DFT results

- SrBi2Ni2O7 (C2): PBE+U heat of formation -1.54 eV per atom
- W6RhPt (P4/mmm): MACE-MPA-0 (machine-learned potential) heat of formation 0.05 eV per atom
- fluorite-type PtAl2: PBEsol heat of formation -0.88 eV per atom; vs experimental value: formation enthalpy -252 kJ/mol, or -0.8706 eV/atom (quoted from the de Boer and Pretorius compilations)
- BaCaHf2O6 (P4/mmm): r2SCAN (remark: doubtful: it includes the strain energy of another functional's geometry) heat of formation -3.65 eV per atom